Computed values

Calculations on NaMgBO$_3$ (C2/c) (uniaxial strain ε = +1% along [100]) with PBEsol yield a calculated direct gap E$_g$,dir of 3.632 eV.

With PBE, we obtain for CdZnS2 (P3m1) (-3.6% uniaxial strain along [0001], other dimensions held) a calculated direct gap E$_g$,dir of 1.490 eV.

With HSE06@PBE, we obtain for Ge$_5$SiN$_8$ (I-4) a calculated direct gap E$_g$,dir of 4.046 eV.

Calculations on GaB7N8 (Imm2) with GFN1-xTB (tight binding) yield a calculated direct gap E$_g$,dir of 1.357 eV.

Calculations on a free-standing 2D crystal of WSSe (biaxial in-plane strain ε = -0.8%) with r2SCAN yield a calculated direct gap E$_g$,dir of 1.908 eV.

With rev-vdW-DF2, we obtain for MgGeO$_2$ (P4mm) (under 3 GPa pressure) a calculated direct gap E$_g$,dir of 1.956 eV.

Calculations on LaAgSeTe (P2$_1$/c) (lattice parameters set to LaAgSTe values) with PBE yield a calculated direct gap E$_g$,dir of 0.638 eV.

Calculations on Ba2LaTaO6 (R-3) (+3% biaxial strain in the (0001) plane) with HSE06@PBE yield a calculated direct gap E$_g$,dir of 5.101 eV.

In experiments on unstrained Li2CdSnS4 (Pmn21), the band gap is 3.26 eV (powder, diffuse reflectance). With HSE06@PBE, we obtain for Li2CdSnS4 (Pmn21) (-1.5% biaxial strain in the (010) plane) a calculated direct gap E$_g$,dir of 3.046 eV.

Experimentally, RuGe (B20 cubic, P213) at ambient pressure has a band gap of 0.15 eV (ceramic, electrical resistivity). Calculations on B20 RuGe (under 8 GPa pressure) with PBE yield a calculated direct gap E$_g$,dir of 0.276 eV.

Calculations on NaCuNb2O6 (R3) with HSEsol yield a calculated direct gap E$_g$,dir of 2.032 eV.

In experiments on ZnO (P63mc) at ambient pressure, the band gap is 3.37 eV (300 K). With HSE06@PBE, we obtain for wurtzite ZnO (P63mc) (at 5 GPa) a calculated direct gap E$_g$,dir of 2.543 eV.

With PBEsol, we obtain for Hf3Ti3N4O6 (Cm) (-1.2% biaxial strain in the (001) plane) a calculated direct gap E$_g$,dir of 2.058 eV.

With PBE0@PBE, we obtain for a free-standing 2D crystal of gallium(II) selenide a calculated direct gap E$_g$,dir of 3.593 eV.

With HSE06@PBE, we obtain for SiGe (Cc) ((010)-plane biaxial strain: -2%) a calculated direct gap E$_g$,dir of 0.747 eV.

With HSE06@PBE, we obtain for In$_2$GaAlN$_4$ (Cm) (uniaxial strain ε = +1.5% along [100]) a calculated direct gap E$_g$,dir of 1.511 eV.

When GaAlO3 (alloy, R-3c) is measured, the band gap is 6.45 eV (film, XPS energy-loss onset). With HSE06@PBE, we obtain for β-GaAlO3 (C2/m) a calculated direct gap E$_g$,dir of 4.843 eV.

Calculations on zirconium orthosilicate (P2) with PBEsol0 yield a calculated direct gap E$_g$,dir of 7.223 eV.

Calculations on Cu$_2$GaAlO$_4$ (P-3m1) (uniaxial strain ε = +1% along [11-20]) with PBE0 yield a calculated direct gap E$_g$,dir of 4.640 eV.

Measurements on unstrained BeO (wurtzite, P63mc) find a band gap of 10.6 eV. With TPSS, we obtain for wurtzite beryllia (uniaxial strain ε = -1.5% along [0001]) a calculated direct gap E$_g$,dir of 7.793 eV.

Calculations on Sr$_2$HfSnO$_6$ (P4/mmm) (under 2.5 GPa pressure) with PBEsol yield a calculated direct gap E$_g$,dir of 3.833 eV.

Experiment gives Al2GaN3 (alloy, P63mc) a band gap of 4.87 eV (film, optical transmittance and reflectance). With PBE, we obtain for Al$_2$GaN$_3$ (P3m1) a calculated direct gap E$_g$,dir of 2.935 eV.

Calculations on W2Mo2Te5SSe2 (Cm) with rVV10 yield a calculated direct gap E$_g$,dir of 0.858 eV.

With PBE, we obtain for Cs$_2$LiGaCl$_6$ (P4/mmm) (lattice parameters set to Cs$_2$LiGaBr$_6$ values) a calculated direct gap E$_g$,dir of 1.240 eV.

Calculations on Li$_8$PtO$_6$ (R-3) (under 2.5 GPa pressure) with vdW-DF-cx yield a calculated direct gap E$_g$,dir of 2.210 eV.

With vdW-DF-cx, we obtain for SrCa$_2$MgSi$_2$ (Pmn2$_1$) (remark: doubtful: the gap is so narrow that the bands may be crossed or inverted) a calculated direct gap E$_g$,dir of 0.291 eV.

Calculations on Sr$_2$HfZrO$_6$ (I4/m) (-3% biaxial strain parallel to (110), zero out-of-plane strain) with HSE06 yield a calculated direct gap E$_g$,dir of 5.592 eV.

Calculations on Ga$_3$BP$_4$ (R3m) with LDA yield a calculated direct gap E$_g$,dir of 0.799 eV.

In the lab, BaZrO3 (Pm-3m) shows a smallest direct gap of 5.3 eV (cubic perovskite, Gamma-Gamma). Calculations on cubic BZO (Pm-3m) with WC yield a calculated direct gap E$_g$,dir of 3.331 eV.

With PBEsol0, we obtain for Sc$_3$InN$_4$ (Pmmm) (sheared by +3% between the [100] and [010] axes) a calculated direct gap E$_g$,dir of 2.388 eV.

With SCAN, we obtain for InGaPAs (R3m) a calculated direct gap E$_g$,dir of 0.346 eV.

In the lab, unstrained CuScO2 (3-layer polytype, R-3m) shows an optical gap of 3.88 eV (powder, UV-vis absorption spectra). With HSE06, we obtain for hexagonal delafossite copper scandium oxide ((0001)-plane biaxial strain: -3%) a calculated direct gap E$_g$,dir of 3.647 eV.